Simulation summary

PW91 predicts that Ti₄CN₃ in P4/mmm, tetragonal has a ΔHf of -1.8 eV per atom.
LDA gives 3R-calcium digermanide a ΔHf of -0.6 eV per atom.
r²SCAN predicts that C40 VSi2 in P6422 (remark: doubtful: it includes the strain energy of another functional's geometry) has a ΔHf of -0.4 eV per atom. As measured, it has a formation enthalpy of -30 kcal/mol (298 K).
PBEsol predicts that Hf₄C₃N in Pm3̄m, cubic has a ΔHf of -1.3 eV per atom.
LDA predicts that L12 AgPt₃ has a ΔHf of 0.0 eV per atom.
PBEsol predicts that K₈Se₃S in Pm3̄m, cubic has a ΔHf of -1.1 eV per atom.
r²SCAN predicts that shandite-type Rh₃Sn₂S₂ has a ΔHf of -0.6 eV per atom.
PW91 predicts that PtCu2 in I4/mmm (remark: doubtful: it includes the strain energy of another functional's geometry) has a ΔHf of -0.1 eV per atom.
MACE-MPA-0 (machine-learned potential) gives TaVN₂ in P6̄m2, hexagonal a ΔHf of -1.0 eV per atom.
LDA predicts that PtGa in P2₁3, cubic has a ΔHf of -0.7 eV per atom. When it is measured, the formation enthalpy is -114.6 kJ/mol (298 K, direct synthesis calorimetry).
PET-OMAD-S (machine-learned potential) gives NbZr₃N₄ in P6̄m2, hexagonal a ΔHf of -1.8 eV per atom.
PBEsol gives HfSiS₄ in I4₁/amd, tetragonal a ΔHf of -1.1 eV per atom.
PBEsol gives NaLi₂Co₃O₆ in C2/m, monoclinic a ΔHf of -1.5 eV per atom.
PBE predicts that Pt₂Ga₃ in P3̄m1, trigonal has a ΔHf of -0.6 eV per atom.
PBEsol predicts that TaV₃ in Fm3̄m, cubic has a ΔHf of 0.0 eV per atom.
MACE-MPA-0 (machine-learned potential) predicts that BeSTe₄ in I4̄, tetragonal has a ΔHf of 0.1 eV per atom.
LDA gives TiSiSe in P4/nmm, tetragonal a ΔHf of -1.0 eV per atom.
PW91 predicts that Ni3Sn2P2 in R-3m (remark: doubtful: it includes the strain energy of another functional's geometry) has a ΔHf of -0.2 eV per atom.
PET-OMat-S (machine-learned potential) gives HfZr₂N₃ in I4/mmm, tetragonal a ΔHf of -1.8 eV per atom.
r²SCAN predicts that ZrNbSi in P3m1, trigonal has a ΔHf of -0.2 eV per atom.
PET-OMAD-S (machine-learned potential) gives NaLi5Sb2 in P3m1 a ΔHf of -0.6 eV per atom.
r²SCAN predicts that ZrTi₂C₃ in I4/mmm, tetragonal has a ΔHf of -1.0 eV per atom.
MACE-MPA-0 (machine-learned potential) predicts that Ta2Si in I4/mcm has a ΔHf of -0.6 eV per atom. In experiments on it, the formation enthalpy is -30.7 kcal/mol, or -0.444 eV/atom (298 K).
PBEsol gives In₄P₃Bi in I4̄2m, tetragonal a ΔHf of -0.1 eV per atom.